Calculated properties

Q: What does HSE06 give for tetragonal CaTiO<sub>3</sub> (calcium titanium trioxide) (P4mm)?
A: The calculated energy band gap is 3.87 eV.
Experiment gives CaTiO3 (Pnma) a band gap of 3.62 eV.

Task: estimate the MACE-MPA-0 (machine-learned potential) result for Ta3SbO10 (P4mm).
Answer: formation enthalpy -2.50 eV/atom

Q: What does TPSS give for Co4NiAl5 (P4/m) (-3.6% biaxial strain in the (001) plane, other dimensions held)?
A: The total magnetic moment per atom is 0.11 Bohr magnetons per atom.

Task: estimate the CHGNet 0.3.0 (machine-learned potential) result for epsilon-FeSi (P213) (+0.5% biaxial strain in the (111) plane).
Answer: volume 11.0 Å³ per atom

Q: What does LDA give for trigonal Al1 Ga1 N1 P1 (P3m1) (remark: without LO-TO splitting)?
A: The highest Γ-point phonon frequency is 688 cm-1.

Task: estimate the PBEsol result for hexagonal In1 O3 Sc1 (P6<sub>3</sub>/mmc).
Answer: calculated energy band gap 2.30 eV

Q: What does PBEsol give for rhombohedral Ge1 Ru4 Si3 (R3)?
A: The volume is 13.2 Å³ per atom.

Task: estimate the PET-OMat-S (machine-learned potential) result for monoclinic Bi3 N8 V3 (Pm) (-0.8% uniaxial strain parallel to [100]).
Answer: volume 16.3 Å³ per atom

Q: What does r²SCAN give for monoclinic Cd2 Se1 Te1 (Cm)?
A: The volume is 32.0 Å³ per atom.

Task: estimate the r²SCAN result for orthorhombic Ge1 Si5 Sn2 (Cmm2).
Answer: formation enthalpy 0.11 eV/atom

Q: What does revPBE give for monoclinic Bi1 Fe1 Mo1 P1 (Pm)?
A: The total magnetic moment per atom is 0.32 Bohr magnetons per atom.

Q: What does PBEsol give for trigonal Hf1 N3 Ti1 Zr1 (P3m1) (+2% uniaxial strain parallel to [0001])?
A: The lattice parameter a is 3.119 Å, the unit cell dimension c is 7.789 Å, the mass density is 9.100 g/cc, the mean nearest-neighbour distance is 2.196 Å, the shortest Zr nearest-neighbour distance is 2.259 Å and the largest Zr–ligand distance in the first coordination shell is 2.290 Å.

Task: estimate the PBE result for monoclinic Al1 Cu2 O4 Sc1 (C2/m) (lattice fixed to that of Cu<sub>2</sub>InAlO<sub>4</sub>) (remark: without LO-TO splitting).
Answer: highest Γ-point phonon frequency 655 cm-1

Q: What does r²SCAN give for rhombohedral Cu2 Ga1 Sr1 (R-3m)?
A: The lattice parameter a is 4.247 Å, the unit cell dimension c is 15.95 Å, the mass density is 5.687 g/cc, the mean nearest-neighbour distance is 2.608 Å, the shortest Cu nearest-neighbour distance is 2.476 Å and the largest Cu–ligand distance in the first coordination shell is 2.547 Å.
In experiments on it, a = 4.271, c = 15.925 Å (diffraction).

Task: estimate the SevenNet-0 (machine-learned potential) result for orthorhombic Cs4 P4 Tl1 V1 (I222) (remark: without LO-TO splitting).
Answer: highest Γ-point phonon frequency 445 cm-1

Task: estimate the AM05 result for orthorhombic Ag1 Al1 Pt1 Rh1 (Pmmm).
Answer: formation enthalpy -0.40 eV/atom

Task: estimate the PET-OMAD-S (machine-learned potential) result for Ni4GeSn (P-6m2) (at 7.5 GPa).
Answer: volume 12.0 Å³ per atom

Task: estimate the PBE result for SnGe2SiO8 (Pmmm).
Answer: directionally averaged hole effective mass (harmonic mean) 1.543 m_0

Q: What does PET-OMat-S (machine-learned potential) give for tetragonal Cl5 Na3 Zn1 (I4/mcm)?
A: The elastic tensor component C<sub>11</sub> is 22.85 GPa, the elastic tensor component C<sub>12</sub> is 12.84 GPa, the elastic tensor component C<sub>13</sub> is 12.44 GPa, the elastic tensor component C<sub>33</sub> is 21.51 GPa and the elastic tensor component C<sub>44</sub> is -18.78 GPa.

Task: estimate the PBEsol result for rutile tungsten(IV) oxide.
Answer: min. optical phonon freq. at Γ (imag. as negative) 137.2 cm-1

Task: estimate the WC result for tetragonal Cd1 K1 Sb1 (P4/nmm) (biaxially strained by +1% in the (001) plane).
Answer: min. optical phonon freq. at Γ (imag. as negative) 36.82 cm-1

Task: estimate the PBEsol+D3(BJ) result for WZ aluminium arsenide.
Answer: min. optical phonon freq. at Γ (imag. as negative) 64.03 cm-1

Task: estimate the r²SCAN result for Na2PbSiO4 (Pmmm) (remark: doubtful: it includes the strain energy of another functional's geometry).
Answer: formation enthalpy -1.59 eV/atom

Task: estimate the PBEsol result for L10 MnPd (remark: not the ground state).
Answer: density of states within about 0.2 eV of the Fermi energy 0.443 states/eV per atom, ⟨v<sub>F</sub>⟩ 5.674 10⁵ m/s, spin polarization near the Fermi level -36.46 % and largest atomic spin magnetic moment 3.776 Bohr magnetons
In the lab, MnPd (CuAuI type, P4/mmm) shows an ordered moment of 4.4 μB (for Mn, 298 K, neutron diffraction).